DFT (PBEsol) predicts that TaMn2 Laves phase has a density ρ of 12.67 g cm⁻³, a decomposition energy (negative if stable) of -64 meV per atom and a Fermi-level density of states of 1.34 per eV per atom.
DFT (r2SCAN) gives V3C (Cmcm) (non-spin-polarized) a formation energy of -0.35 eV/atom.
r2SCAN+rVV10 gives MgBe2Se3 (Cc) a shear modulus of elasticity of 35 GPa and an E-modulus of 91 GPa.
Experiment gives Li2SrSnS4 (I-42m) a volume of 21.94 Å³/atom (296 K, diffraction). DFT (r2SCAN) gives Li2SrSnS4 (I-42m) an average volume per atom of 22.4 Å^3/atom.